Calculated properties

formula; space group; functional; V/N [Å³/atom]; observed
MoTaSi3C5; P3m1; PET-MAD-S 1.6 (machine-learned potential); 11.6; -
Sn2ZrHfS8; P2/m; HSE06+D3; 23.4; -
C17Fe5NiO16; P-1; PET-OMat-S+D3(BJ) (machine-learned potential); 14.9; volume 15.32 Å³/atom (296 K, diffraction)
PtCsO6I; P312; r2SCAN meta-GGA; 17.8; -